DFT results

According to PBEsol, barite-type strontium sulfate has a cell volume per atom of 13 A^3/atom. In the lab, it shows a volume of 12.83 Å³/atom (diffraction).
According to optB88-vdW, cubic GaV4S8 has a cell volume per atom of 18 A^3/atom. Experimentally, GaV4S8 (F-43m) has a volume of 17.34 Å³/atom (diffraction).